When MgCu2GeSe4 (I-42m, #121) is calculated with N12, the calculated band gap is 0.31 eV.
We ran r2SCAN on Lu3AlC2F4 (Cm, #8) and found that its lowest optical phonon at the zone centre (negative if imaginary) is -188.4 cm⁻¹, its mean electronic relative permittivity is 5.353 and its long-wavelength refractive index (mean over directions) is 2.314.
We ran HSE06 on CaPbO2S (P4mm) (on the lattice of CaSnO2S) and found that its calculated band gap is 1.06 eV.
We ran BEEF-vdW on CaLaPrZn (I4/mmm, #139) and found that its energy of formation is -0.05 eV/atom.
When AgAlSiO4 (I-4) is calculated with r2SCAN (remark: without LO-TO splitting), the top optical phonon is 968 cm-1.
When In3GaPSb3 (R3m) is calculated with PBEsol, the volume is 30.7 Å³/atom.
When HfNi2Si3 (P-4m2, #115) is calculated with r2SCAN, the density of states within about 0.2 eV of the Fermi level is 0.297 states/eV per atom.
When HfScPdAu3 (Imm2, #44) is calculated with r²SCAN+SOC, the energy of formation is -0.85 eV/atom.
When Zn3Te2Se (Immm, #71) is calculated with SevenNet-l3i5 (machine-learned potential), the volume is 22.5 Å³/atom.
We ran rVV10 on GaSe (C2/m, #12) and found that its lowest optical phonon at the zone centre (negative if imaginary) is 50.37 cm⁻¹.
When InGa2N2As (P3m1, #156) (+2.4% biaxial strain in the (10-10) plane) is calculated with r2SCAN, the lowest optical phonon at the zone centre (negative if imaginary) is 62.78 cm⁻¹.
When ordered Ga0.25Al0.75As0.5P0.25Sb0.25 (Pm, #6) (+1% biaxial strain in the (001) plane) is calculated with PBEsol (remark: without LO-TO splitting), the top optical phonon is 401 cm-1.
We ran HSE12s on fct FePt (+3% uniaxial strain along [100]) and found that its net moment is 1.91 μB/atom. As measured, unstrained FePt (P4/mmm) has a net moment of 1.7 μB/atom.
When In2GaBSb2P2 (Pmm2, #25) is calculated with r²SCAN+SOC, the energy of formation is 0.00 eV/atom.
When RhPI2 (P3m1, #156) is calculated with LDA, the volume is 24.3 Å³/atom.
We ran r²SCAN+D3(BJ) on Na2HgTe2 (I4/mmm) and found that its volume is 35.5 Å³/atom.
When FrLuTe2 (P63/mmc, #194) is calculated with HSE06, the calculated smallest direct gap is 2.361 eV.
When NbTi5C6 (P-3m1, #164) is calculated with PBEsol, the volume is 10.1 Å³/atom.
We ran GFN1-xTB (tight binding) on Nb2S (P4/nmm, #129) (+1% uniaxial strain along [110]) (remark: doubtful: it relaxed to a cell whose proportions differ from the given one's by over 8%) and found that its volume is 17.0 Å³/atom.
When ZrSc (Pmma, #51) (3 + 3 superlattice) is calculated with HISS, the calculated band gap is 0.00 eV.
We ran r2SCAN on Cs2CaH2F2 (I4/mmm, #139) (at 4 GPa) and found that its change in volume is -11.43 %.
When monoclinic As2Se3 (+2.25% biaxial strain in the (010) plane, other dimensions held) is calculated with HSE06+D3(BJ), the calculated band gap is 2.14 eV. In experiments on unstrained As2Se3 (monoclinic, P21/c), the optical gap is 2.0 eV (single crystal, 10 K, direct-transition fit to absorption edge).
We ran r²SCAN+rVV10 on Ag2PtPd (P4/mmm, #123) and found that its energy of formation is -0.02 eV/atom.
When ordered MgHf0.5Zr1.5In3 (I4mm, #107) (at 1.5 GPa) is calculated with HSE06, the density of states within about 0.4 eV of the Fermi level is 0.407 states/eV per atom.
When RuNiCuAl2 (I4mm, #107) (+2.4% uniaxial strain along [110], other dimensions held) is calculated with LAK, the density of states within about 0.2 eV of the Fermi level is 0.433 states/eV per atom.
When NaLuBi2O6 (R3, #146) is calculated with r²SCAN+D3(BJ)-ATM, the energy of formation is -1.92 eV/atom.
We ran LDA on Sn4TeSeS6 (R3m) (remark: doubtful: it includes the strain energy of another functional's geometry) and found that its energy of mixing from Sn2SeS3 and Sn2TeS3 in the R-3m structure is 3.425 meV/atom.
When SnZn4Se5 (Imm2, #44) (+0.5% biaxial strain in the (001) plane) is calculated with r2SCAN, the longest distance from Zn to its first shell of neighbours is 2.601 Å and the strain normal to the (001) plane is -0.729 %.
We ran PBEsol on ordered Si0.5Ge0.125Sn0.375 (Cmm2, #35) (+4.5% biaxial strain in the (001) plane) and found that its volume is 26.5 Å³/atom.
When beta-Ga2O3 (+2.4% biaxial strain in the (100) plane) is calculated with r²SCAN+D4, the static permittivity is 11.7. Measurements on unstrained Ga2O3 (β, C2/m) find a static permittivity of 10.2 (297 K, at 5 to 500 kHz).
We ran HSE12 on MgCd3O4 (P-43m) (+0.75% uniaxial strain along [110]) and found that its volume is 15.0 Å³/atom.
We ran r2SCAN on Co2ZnSn (I4/mmm, #139) and found that its volume is 13.2 Å³/atom.